Calculations on trigonal SSnTe$_{7}$Zr$_{3}$ in P3m1, trigonal ((0001) in-plane biaxial strain of -2.4%) with r2SCAN+rVV10 (remark: without LO-TO splitting) yield a highest phonon wavenumber at q = 0 (without LO–TO splitting) of 283 cm^-1.
Calculations on tetragonal Al$_{4}$As$_{4}$InSb in I-4m2, tetragonal with r2SCAN meta-GGA yield a lowest ω$_{opt}$(Γ) (< 0 if imaginary) of 55.63 cm^-1, a mean electronic dielectric constant ε$_{∞}$ of 9.345 and a n$_{avg}$ (long-wavelength limit, mean over directions) of 3.057.
With HSE06 hybrid DFT, we obtain for tetragonal Ni$_{2}$V$_{3}$ in I4/mmm, tetragonal (-1% uniaxial deformation along [001]) a mean atomic volume of 12 Å3/atom.
Calculations on Be2CuInTe4 in I-42m with DFT-LDA yield a mean atomic volume of 25 Å3/atom.
Calculations on tetragonal AuCuPt$_{2}$ in P4/mmm, tetragonal with DFT (PBEsol) yield a DOS near E$_{F}$ (about ±0.2 eV) of 0.952 states/eV per atom, a mean Fermi speed of 4.097 10⁵ m/s, a G$_{Hill}$ of 52.20 GPa, an isotropic Young's modulus in the Voigt–Reuss–Hill (VRH) scheme of 145.4 GPa, a C11 of 319.9 GPa and a C12 of 179.2 GPa.
Calculations on YTi2Ga4 in I4/mmm with r2SCAN meta-GGA yield a heat of formation of -0.6 eV per atom.
With r2SCAN meta-GGA, we obtain for half-Heusler AsIrTi in F-43m, cubic a lattice parameter a of 5.905 angstrom, a ρ of 10.16 g/cm^3 and an average nearest-neighbor distance of 2.557 angstrom.
Calculations on hexagonal close-packed Lu with PET-OMat-S (machine-learned potential) yield a lowest ω$_{opt}$(Γ) (< 0 if imaginary) of 65.40 cm^-1.
Calculations on TaNb2RuN4 in Pmm2 with HSE06 hybrid DFT yield a heat of formation of -0.8 eV per atom.
Calculations on Ba2MgInAl6 in C222 with HSE06 hybrid DFT yield a DOS near E$_{F}$ (about ±0.4 eV) of 0.225 states/eV per atom, a maximum zone-centre vibrational frequency of the computational cell of 336.8 cm^-1 and an energy relative to the composition-weighted average of BaMgAl$_{3}$ and BaInAl$_{3}$ in their I-4m2 forms of -9.579 meV atom⁻¹.
With r2SCAN meta-GGA, we obtain for ilmenite-type NaNbO$_{3}$ a ρ of 4.251 g/cm^3, an average nearest-neighbor distance of 1.983 angstrom, a lattice parameter a of 5.342 angstrom, a lattice parameter c of 15.54 angstrom and a mean bond length between the Na site and its 6 nearest neighbours of 2.401 angstrom. In experiments on it, a = 5.335, c = 15.611 Å (diffraction). In experiments on NaNbO3 (orthorhombic, Pbcm), the density is 4.55 g/cm³.
With DFT (PBEsol), we obtain for orthorhombic Cd$_{2}$MgSe$_{3}$ in Cmc2$_{1}$, orthorhombic a mean atomic volume of 27 Å3/atom.
With DFT (PBEsol), we obtain for MgS in F-43m a calculated direct band gap of 3.320 eV.
Calculations on tetragonal Ge$_{2}$LaPt$_{2}$ in I4/mmm, tetragonal with DFT (PBEsol) yield a DOS near E$_{F}$ (about ±0.2 eV) of 0.633 states/eV per atom, a Drude plasma energy ħω_p averaged over directions of 4.789 eV, an in-plane Drude plasma frequency of 4.422 eV, a ħω_p,c of 5.450 eV, a ⟨ρλ⟩ (orientational average) of 12.52 10⁻¹⁶ Ω m² and a resistivity–mean free path product in the basal plane of 13.93 10⁻¹⁶ Ω m².
With r2SCAN meta-GGA, we obtain for tetragonal AlBGaLaMn$_{2}$ in P4mm, tetragonal (remark: doubtful) a lowest ω$_{opt}$(Γ) (< 0 if imaginary) of 115.6 cm^-1.
Calculations on monoclinic C$_{4}$NbTa$_{2}$W$_{3}$ in Pm, monoclinic with PET-MAD-S 1.6 (machine-learned potential) yield a heat of formation of -0.4 eV per atom.